Simulation summary

| Formula | Space group | Case | Functional | Remark | Result | observed |
|---|---|---|---|---|---|---|
| Pd4Au4Ge | I4/mmm | - | HSE12s | - | calculated band gap 0.00 eV | - |
| hexagonal AgKF₂ | P6₃/mmc | - | r2SCAN | - | volume 16.4 Å3/atom | - |
| trigonal Sr₂SeI₂ | P-3m1 | - | optB88-vdW | without LO-TO splitting | ω_max(Γ) 167 cm^-1 | - |
| tetragonal Sc₃O₄Br | P4/mmm | - | PBEsol | - | formation enthalpy -3.16 eV atom⁻¹ | - |
| orthorhombic Sn₂Cu | Pnnm | lattice fixed to that of AuSn₂ | HSE06 | - | calculated band gap 0.00 eV | - |
| monoclinic TiGeSi | C2/m | lattice fixed to that of MoGeSi | PBEsol | doubtful | direction-averaged Drude plasma frequency 5.623 eV | - |
| orthorhombic ZnPt₂Rh | Cmmm | ε_biax = -4.5% in the (001) plane | HSEsol | - | lowest zone-center optical phonon frequency (negative if imaginary) 83.44 cm^-1 | - |
| cubic In₂RhPd | Fm-3m | - | BEEF-vdW | - | volume 17.8 Å3/atom | - |
| monoclinic AlIn₂ScO₆ | C2/m | - | PBEsol | - | average ε∞ 4.953; n_avg (long-wavelength limit, mean over directions) 2.226 | - |
| rhombohedral ordered Sr₀.₅Ca₀.₅S | R-3m | ε_biax = +2% in the (10-10) plane | r2SCAN | - | ΔE vs. the undeformed cell 6.666 meV atom⁻¹; mean in-plane stress σ∥ (positive = tensile) 2.141 GPa | - |
| hexagonal LiRbTe | P-6m2 | - | PBEsol | - | electron band mass 0.25 m_e | - |
| tetragonal ordered Hf₀.₂₅Zr₀.₇₅GaSb | I4mm | - | r2SCAN+rVV10 | - | volume 21.4 Å3/atom | - |
| triclinic WTlLu₅O₁₂ | P1 | - | r2SCAN+D3(BJ) | - | electron band mass 1.96 m_e | - |
| Al7As2Sb5 | R3m | +1% uniaxial strain along [11-20] | PET-OMAD-S (machine-learned potential) | - | volume 27.4 Å3/atom | - |
| cubic InTlFr₂I₆ | Fm-3m | - | RS-DDH | - | calculated band gap 1.92 eV | - |
| tetragonal K₂TeBr₄I₂ | I4/mmm | - | LDA | - | average ε∞ 4.655; n_avg (long-wavelength limit, mean over directions) 2.158 | - |
| trigonal LuScCs₂S₄ | P-3m1 | - | HSE06 | - | calculated band gap 2.83 eV | - |
| Cs2Cd2SnTe4 | C2/m | -2% uniaxial strain along [100] | r2SCAN | - | lowest zone-center optical phonon frequency (negative if imaginary) 20.67 cm^-1; average ε∞ 7.099; n_avg (long-wavelength limit, mean over directions) 2.664 | - |
| orthorhombic Al₂IrRu₂Ti | Cmmm | - | optPBE-vdW | - | Debye temperature from elastic constants 461.2 K | - |
| β-NaFeO2-type magnesium silicon nitride | - | - | r2SCAN | - | unit-cell parameter a 5.272 angstrom; b 6.453 angstrom; lattice parameter c 4.985 angstrom; ρ 3.149 g/cc; nearest-neighbor distance averaged over all atoms 1.822 angstrom; shortest Mg–X distance (X in the first shell) 2.065 angstrom | a = 5.272, b = 6.473, c = 4.986 Å (300 K, time-of-flight neutron powder diffraction, on the paper's own axes), density = 3140 kg/m³ (ceramic, 300 K) |
| Ta2Nb2Co4SiGe3 | I-42m | - | WC | doubtful: it includes the strain energy of another functional's geometry | energy of mixing ΔE_mix (reference states: TaNbCo₂Si₂ and TaNbCo₂Ge₂, both in space group P-4m2) -1.348 meV atom⁻¹ | - |
| tetragonal ZnRh₃ | P4/mmm | - | r2SCAN+SOC | doubtful | ⟨vF⟩ 3.146 10⁵ m/s | - |
| trigonal Sn₂Au₂MgSr | P-3m1 | - | r2SCAN | - | formation enthalpy -0.57 eV atom⁻¹ | - |
| monoclinic NbCa₅O₆ | C2/m | uniaxial strain ε = -1.2% along [100] | PBEsol | - | DOS within ~0.4 eV of EF 0.470 states/eV per atom; ΔE vs. the undeformed cell 1.153 meV atom⁻¹; uniaxial stress (tension positive) -2.357 GPa | - |
| tetragonal SrCsSb | P4/nmm | - | optB88-vdW | - | volume 47.0 Å3/atom | - |
| triclinic Au₂BaSiTe₃Se | P1 | uniaxial strain ε = -0.8% along [100] | HSE06 | - | maximum first-shell Te–neighbour separation r_max 2.606 angstrom; strain averaged over the two transverse directions 0.238 % | - |
| tetragonal ordered Cd₀.₅Zn₀.₅GeSb₂ | I-4 | - | PBEsol | - | volume 29.5 Å3/atom | - |
| rhombohedral Sr₄La | R-3m | - | OFR2 | - | DOS within ~0.2 eV of EF 1.353 states/eV per atom | - |
| orthorhombic ordered KNa₀.₅Li₀.₅ZnSe₂ | C222 | - | vdW-DF2 | - | formation enthalpy -1.09 eV atom⁻¹ | - |
| Zn2Ga2Sn2BiSb5 | C2 | - | PBEsol | - | G_VRH 22.16 GPa; Young's modulus E in the Hill approximation 57.38 GPa; highest Gamma-point phonon wavenumber of the calculated cell 205.1 cm^-1; energy of mixing ΔE_mix (reference states: ZnGaSnSb₃ and ZnGaSnBi₃, both in space group Imm2) 0.259 meV atom⁻¹; Poisson's ratio (Voigt–Reuss–Hill average) 0.295; longitudinal wave speed cL in a polycrystal 3.575 km s⁻¹ | - |
| WZ indium monophosphide | - | uniaxial strain ε = +1% along [1-100] | PBEsol | - | ΔE vs. the undeformed cell 0.634 meV atom⁻¹; uniaxial stress (tension positive) 0.879 GPa | - |
| NaInSTe | Cc | - | r2SCAN | - | volume 31.8 Å3/atom | - |